| Formula | Space group | Theory | Calculated Eg^dir [eV] | measured |
|---|---|---|---|---|
| rock-salt CaSe | Fm-3m | r²SCANh+D4+SOC | 3.994 | smallest direct gap 4.9 eV |